Formula, Space group, System, Functional, Remark, Calculated band-gap energy [eV], expt.
AlGa3P4, P-43m, -, HSE03, -, 2.1, -
orthorhombic Mg2ZnO3 (001) surface, Immm, 4.5 Å film, DFT-LDA, doubtful: the gap is so narrow that the bands may be crossed or inverted, 0.1, -
cubic Sn3SiGe4, P-43m, -, LDA+SOC, -, 0.0, -
hawleyite (CdS), -, "(110) facet, 18.6 Å film", HSE06@PBE, -, 2.3, "bulk CdS (sphalerite, F-43m): band gap 2.42 eV (298 K)"
In2TeSe, R3m, "sheet, 2 layers", PBE+D3(BJ), -, 0.8, -
Sn8SSe5Te2, Pm, -, HSE06@PBE, -, 0.8, -
orthorhombic In2BSb3 (100) surface, Imm2, 4.2 Å film, DFT (PBEsol), -, 0.8, -
rhombohedral BaAl2B2O7, R32, -, HSE06 hybrid DFT, -, 6.4, optical gap 6.19 eV